First-principles data

Compound; Symmetry; Case; Theory; Remark; Result; experiment
MnFe8Pd3; Pmmm; -; LDA; -; magnetic moment 2.1 μB/atom; -
tetragonal intermetallic Ta4Pt5Pd; P4/mmm; -; GGA-PBEsol; -; formation energy -0.6 eV/atom; -
orthorhombic La2TaN3O; Immm; -; HSE06; -; formation energy -1.9 eV/atom; -
MgO; Pm-3m; at 12 GPa; LMBJ; -; electron effective mass 0.39 m_e; -
tetragonal cadmium tin selenide (Cd4SnSe5); I4/mmm; -; MACE-MPA-0 (machine-learned potential); -; bulk modulus 53 GPa; -
triclinic C9H4Cl3IO; P-1; 3 GPa; r²SCAN+D3(BJ); -; "longest distance from Cl to its first shell of neighbours 1.723 Å; change in volume -15.05 %"; -
hcp tin; -; -; r²SCAN; -; "density of states within about 0.2 eV of the Fermi level 0.476 states/eV per atom; mean Fermi velocity 13.36 10⁵ m/s; energy relative to the diamond structure 239.9 meV/atom"; -
tetragonal intermetallic HfTiCoIn; P4mm; -; PET-OMat-S (machine-learned potential); -; lowest optical phonon at the zone centre (negative if imaginary) 80.55 cm⁻¹; -
cubic intermetallic TiCu3; Pm-3m; -; r²SCAN; -; magnetic moment 0.4 μB/atom; -
tetragonal gold silver indium antimonide (Au3AgIn3Sb2); I-4m2; -1% biaxial strain parallel to (110); PET-OMAD-S (machine-learned potential); -; "energy relative to the unstrained cell 0.776 meV/atom; mean in-plane stress, positive in tension -0.537 GPa"; -
tetragonal copper peroxide; P4_2/mnm; -; r²SCAN+D3(BJ); -; volume 9 Å³/atom; CuO2 (Fmmm): volume = 18.93 Å³/atom (diffraction)
6H-silicon carbide; P6_3mc; -; LDA; doubtful: the result may have an error that comes from the set-up or the analysis; hole mass (harmonic mean over directions) 0.646 m_e; hole mass = 1 m_e (6H, single overall value)